Simulation summary

* monoclinic Ni2 Pt1 Si4 Ti1 in Pm, monoclinic: PBEsol atomic volume 14 Å³/atom
* LaAgW2O8 in I-4, +0.5% uniaxial strain along [110]: MACE-MPA-0 (machine-learned potential) atomic volume 15 Å³/atom
* Zr4Co7Ge6 in Im-3m: PET-OMat-S (machine-learned potential) atomic volume 14 Å³/atom
* triclinic C₁₂H₁₂N₂Te₂ in P1̄, triclinic, uniaxial [001] strain of -1.2%: rVV10 atomic volume 11 Å³/atom; vs lab value: unstrained C12H12N2Te2 (P-1): volume = 11.63 Å³/atom (93 K, diffraction)